DFT results

At the RPBE level, B8N7P (space group Cm) (uniaxial strain ε = -0.8% along [100]) shows a calculated energy band gap of 0.88 eV. According to GGA-PBEsol, ScAl3O6 (space group Cm) (+3.6% biaxial strain in the (100) plane) has a cell volume per atom of 10.7 Å^3/atom. According to CHGNet 0.3.0 (machine-learned potential), a 2D form of Hf3ZrSe8 (hafnium zirconium selenide) (biaxial in-plane strain ε = +2.25%) has a strain energy per atom of 3.975 meV atom⁻¹ and an average in-plane stress σ2D (+ tensile, − compressive) of 0.698 N/m. According to MACE-MPA-0 (machine-learned potential), AlB2-type HfB2 (space group P6/mmm) (uniaxial strain ε = -0.8% along [0001]) has a cell volume per atom of 9.9 Å^3/atom. Measurements on unstrained HfB2 (P6/mmm) find a volume of 9.90 Å³/atom (diffraction). According to GGA-PBEsol, Ga2AlN3 (space group C2/c) has a calculated minimum direct band gap of 1.450 eV. Experiment gives Ga2AlN3 (alloy, P63mc) a band gap of 4.09 eV (film, photoluminescence peak). At the PBE0 level, YScSi2O7 (space group C2) (+1% biaxial strain in the (010) plane) shows a calculated minimum direct band gap of 7.563 eV. At the DFT-LDA level, CoFePt2Ni4 (space group Pmmm) (+1.6% biaxial strain in the (001) plane) shows a cell volume per atom of 11.6 Å^3/atom. At the PET-OMat-S (machine-learned potential) level, W2VN3 (tungsten vanadium nitride) (space group P-6) shows a bulk elastic modulus of 302 GPa. At the r²SCAN level, V3Na2S6Te (space group P-62m) shows a calculated energy band gap of 0.00 eV. According to HSE06@PBE, a 2D form of PtZrS2Se2 (biaxial in-plane strain ε = -0.75%) has a calculated energy band gap of 1.20 eV. According to PET-OMAD-S (machine-learned potential), Ga2Al2SbAs3 (space group Pm) has a cell volume per atom of 24.2 Å^3/atom. According to GGA-PBE, Sr2ZrRuO6 (strontium zirconium ruthenium oxide) (space group I4/m) (uniaxial strain ε = +1% along [100]) has a net magnetization of 0.20 Bohr magnetons per atom. According to TPSS, Zr2HfC2N (space group P3m1) has a calculated energy band gap of 0.00 eV. According to GGA-PBEsol, a 2D form of ZnO (zinc oxide) (biaxial in-plane strain ε = +0.75%) has a mean distance to the closest neighbouring atom of 2.004 Å, a separation of the outermost nuclei along the surface normal of 0.000 Å, a shortest O nearest-neighbour distance of 2.004 Å and a maximum first-shell O–neighbour separation r_max of 2.004 Å. At the GW (G0W0@PBE) level, ZrSiO4 (space group Cmmm) shows a calculated energy band gap of 3.13 eV. In experiments on ZrSiO4 (body-centred tetragonal, I41/amd), the band gap is 6.5 eV (approximate experimental value). According to revPBE, PdAu (space group R-3m) (+0.75% biaxial strain in the (0001) plane) has an electronic DOS in a window of about ±0.2 eV centered on the Fermi energy of 0.633 states/eV per atom, a mean carrier speed at the Fermi energy of 5.014 10⁵ m/s, a strain energy per atom of 1.344 meV atom⁻¹ and a half-trace of the in-plane stress tensor (compression negative) of 1.466 GPa.